Formula  Space group  Case  Theory  Atomic volume [Å3/atom]  measured
Ga2PAs  P3m1  +0.5% biaxial strain in the (0001) plane  SevenNet-0 (machine-learned potential)  22.3  -
Ca2SSe  R-3m  -1.5% uniaxial strain along [0001]  PET-MAD-S 1.6 (machine-learned potential)  24.5  -
Cd1 Cs2 S1 Se1  Ima2, No. 46  -  GGA-PBEsol  35.6  -
Ba1 Ga1 Zn1  P6̄m2, No. 187  -  HSE  29.8  -
zincblende strontium monoxide  -  -  LDA  20.5  SrO (Fm-3m): volume = 17.01 Å³/atom (diffraction)
Ba2AlGeP  P21/m  -  GGA-PBEsol  29.4  -
Al2Ga2TeSe2S  Pm  -  rVV10  26.6  -
Sr2ScO3Cl  P4/nmm  -1.5% uniaxial strain along [110]  GGA-PBEsol  16.3  -
Sb2 Ti5 W1  P4̄m2, No. 115  -  mBEEF  16.9  -
Rh5 Ti1  Cmmm, No. 65  -1% axial strain in the [001] direction  r²SCAN  13.8  -
NaAgYInI6  R3  -  r²SCAN  39.9  -
CuAgZnSiSe4  I-4  -  r2SCAN-L  22.9  -